We ran r²SCAN on Ba6V2W2O17 in R3m, rhombohedral and found that its V/N is 15.2 Å^3/atom. We ran GGA-PBE on YOs2 in Fd-3m, cubic and found that its V/N is 18.1 Å^3/atom. We ran HSE06 on Li2MgSiSe4 in I-4, tetragonal and found that its V/N is 23.9 Å^3/atom. When PbCoCl4 in I-42d, tetragonal is calculated with r²SCAN+U+rVV10, the V/N is 27.2 Å^3/atom. Experiment gives B5H9 (I4mm) a volume of 9.85 Å³/atom (diffraction). When B5H9 in I4mm is calculated with r²SCAN+rVV10, the V/N is 9.1 Å^3/atom. When Eu3Pt3SiP2 in P-6m2, hexagonal is calculated with r²SCAN, the V/N is 21.1 Å^3/atom. We ran r²SCAN+rVV10 on In4SbAs3 in I-42m, tetragonal and found that its V/N is 29.7 Å^3/atom. When Nd2(OH)6·3H2O in Pmn21, orthorhombic is calculated with r²SCAN+rVV10, the V/N is 8.9 Å^3/atom. When LiBeBO3 (P-1) is measured, the volume is 8.54 Å³/atom (293 K, diffraction). We ran GGA-PBE on LiBeBO3 in P-1, triclinic and found that its V/N is 8.7 Å^3/atom. When RbPtBi in P213, cubic is calculated with GGA-PBEsol, the V/N is 32.9 Å^3/atom. We ran r²SCAN on Lu2Y2AgAu3 in P-4m2 and found that its V/N is 22.4 Å^3/atom. When Ac2CuNiO6 in Fm-3m, cubic is calculated with r²SCAN, the V/N is 11.9 Å^3/atom. When (CNCl)(CCl4) in Cc, monoclinic is calculated with r²SCAN+D4, the V/N is 25.4 Å^3/atom. When Ca2CuSi3 in Fmmm, orthorhombic is calculated with GGA-PBE, the V/N is 20.4 Å^3/atom. We ran r²SCAN on NaLi(BF4)2 in I-4, tetragonal and found that its V/N is 10.2 Å^3/atom. We ran r²SCAN on LiCu2Al in Fm-3m, cubic and found that its V/N is 12.4 Å^3/atom. We ran r²SCAN on Ba2SrWO6 in F-43m, cubic and found that its V/N is 17.1 Å^3/atom. When CaLaIn4 in P63/mmc, hexagonal is calculated with r²SCAN, the V/N is 28.3 Å^3/atom. When V3NF3 in P-4m2, tetragonal is calculated with r²SCAN+U, the V/N is 11.5 Å^3/atom. We ran r²SCAN on Rb3Cd2F7 in I4/mmm, tetragonal and found that its V/N is 18.4 Å^3/atom. We ran r²SCAN on Ca2Al3O6 in I-43m, cubic and found that its V/N is 16.5 Å^3/atom. When Mn3Co6Ge2Te in Immm, orthorhombic is calculated with r²SCAN, the V/N is 12.2 Å^3/atom. We ran r²SCAN+rVV10 on MoBr2F in Pmmn, orthorhombic and found that its V/N is 24.5 Å^3/atom. Measurements on CsLiF2 (C2/c) find a volume of 17.88 Å³/atom (diffraction). We ran r²SCAN on CsLiF2 in Cmcm, orthorhombic and found that its V/N is 17.4 Å^3/atom. We ran GGA-PBE on MnPd2N in I4/mmm, tetragonal and found that its V/N is 12.5 Å^3/atom. We ran r²SCAN on RbZnP3O9 in R3 and found that its V/N is 15.9 Å^3/atom. When CaCrF7 in Imma, orthorhombic is calculated with r²SCAN+U, the V/N is 16.5 Å^3/atom. When PdCu2 in I4/mmm is calculated with r²SCAN, the V/N is 12.6 Å^3/atom. In experiments on BaY2PdO5 (P4/mbm), the volume is 13.78 Å³/atom (diffraction). When BaY2PdO5 in P4/mbm is calculated with r²SCAN+rVV10, the V/N is 13.7 Å^3/atom. When WICl in P1, triclinic (no spin) is calculated with r²SCAN+rVV10, the V/N is 27.6 Å^3/atom. We ran r²SCAN on BaZnSb2 in I4/mmm and found that its V/N is 30.3 Å^3/atom. When HfOsB in P-62m is calculated with r²SCAN, the V/N is 13.1 Å^3/atom.